DFT results

tetragonal thorium cobalt germanide (ThCo2Ge2) in #139 / r²SCAN / theoretical band gap: 0.00 eV
orthorhombic vanadium ruthenium silicide (V2Ru3Si) in #65 / r²SCAN / largest atomic moment: 1.08 μB / magnetisation: 0.25 T / size of the spin polarisation at Fermi level: 59 % / lead of parallel spins over the best other order: 11 meV per magnetic atom
RuRh in Pmma, (001) surface / r²SCAN / surface energy: 2.66 J/m2
monoclinic calcium zinc oxide (Ca5ZnO6) in #12 / G0W0 with spin-orbit coupling / theoretical band gap: 5.87 eV
orthorhombic bismuth scandium sulfide (BiSc6S4) in #63 / r²SCAN / bulk modulus: 91 GPa
CaPt3O6 in Cmmm / HSE06 / theoretical band gap: 1.14 eV
orthorhombic Tb-Au-Al compound TbAuAl2 in #63, H interstitial / r²SCAN (remark: 4f moments left out) / binding energy of one added H atom: -0.16 eV / volume that one added H atom takes up: 3.3 Å³ / change of the cell's net moment with one H atom added: 0.00 μB
orthorhombic Zn(C4H6N2)(HPO3) in #19 / r2SCAN+rVV10 / density: 2.14 g/cm³ / energy above competing phases: 167 meV/atom / cohesive energy: 4.56 eV/atom
orthorhombic In3AsS2 in #71 / r²SCAN / volume: 22.5 Å³/atom
rhombohedral Sc5SbSe4 in #166 / r²SCAN / energy of formation: -1.66 eV/atom
orthorhombic zirconium titanium silicide (ZrTiSi2) in #31 / r²SCAN / energy of formation: -0.87 eV/atom
pyrochlore Y2Pt2O7 / r2SCAN+rVV10 / shear modulus: 103 GPa / Young's modulus: 267 GPa
Ba(VO)2(AsO4)2 in Cc / r2SCAN+U / density: 4.64 g/cm³ / energy above competing phases: 6 meV/atom
orthorhombic Li-Sr-In compound LiSrIn4 in #63 / r2SCAN+rVV10 / mean surface energy of the equilibrium shape: 0.72 J/m² / share of the equilibrium shape on its main form of face: 33 % / flatness of the equilibrium shape: 1.009 / elongation of the equilibrium shape: 1.03 / sphericity of the equilibrium shape: 0.96 / formation energy of a 5 nm particle: -0.256 eV per atom
triclinic silver mercury indium selenide (AgHg7In32Se24) in #1 / r2SCAN+rVV10 / energy of formation: -0.40 eV/atom
LaCuCdAs2 in P3m1 / HSE06 / theoretical band gap: 0.51 eV
orthorhombic Ti3GeO8 in #65 / r²SCAN / theoretical band gap: 1.96 eV
orthorhombic Th-Cu-Tl compound Th2Cu2Tl (061) in #65 / r²SCAN / work function: 3.36 eV
cubic scandium copper gallium arsenide (Sc16Cu32Ga15As) in #229 / PBEsol / volume: 14.2 Å³/atom
monoclinic AuAsTe (101) in #12 / r2SCAN+rVV10 / work function: 4.57 eV
hexagonal strontium tantalum oxide (SrTa4O11) in #182, (11-20) surface / r²SCAN / surface energy: 1.17 J/m2
tetragonal platinum indium silicide (Pt7InSi2) in #139 / r²SCAN / energy of formation: -0.66 eV/atom
monoclinic rubidium nickel arsenide (RbNi3As2) in #12 / r²SCAN / energy of formation: -0.35 eV/atom
monoclinic Mn-Fe-Ga compound Mn3FeGa2 in #8 / r²SCAN (remark: 76% if the elements aren't told apart) / share of the equilibrium shape on its main form of face: 39 %
hexagonal Ti2V2SiC3 in #194 / r²SCAN / density: 5.08 g/cm³ / energy above competing phases: 17 meV/atom / cohesive energy: 6.56 eV/atom / states at Fermi level: 0.33 per eV per atom
alpha-BiTaO4 / r²SCAN / electronic permittivity: 5.35 / lowest optical vibration at Γ: 29 cm⁻¹ / highest vibration at Γ, with the longitudinal shift: 902 cm⁻¹
hexagonal niobium selenide (NbSe2) in #194 / vdW-DF3-opt2 / volume: 21.3 Å³/atom; vs experiment: volume 21.44 Å³/atom (diffraction)
baddeleyite-type TaON, H interstitial / the study of a defect in HSE06 (with r2SCAN's lattice and size correction) / defect's acceptor level by HSE06, above the valence-band top: 2.88 eV / defect's deepest level by HSE06, from the nearer band edge: 0.28 eV / interstitial hydrogen's donor level below the conduction-band bottom, by HSE06: 0.28 eV / formation energy of interstitial H⁺ at the valence-band top, from H2 gas, by HSE06: -0.80 eV
YHf2B6 in P6/mmm / PBEsol / energy of formation: -0.95 eV/atom
triclinic Mn24ClF47 in #1 / r2SCAN+U / volume: 13.1 Å³/atom
NpPd8 in I4/mmm, (110) surface / r²SCAN / work function: 4.79 eV
hexagonal Hf-Pd-Al compound Hf3Pd3Al2 (0001) in #193 / RPBE / adsorption energy of CO by RPBE: -1.84 eV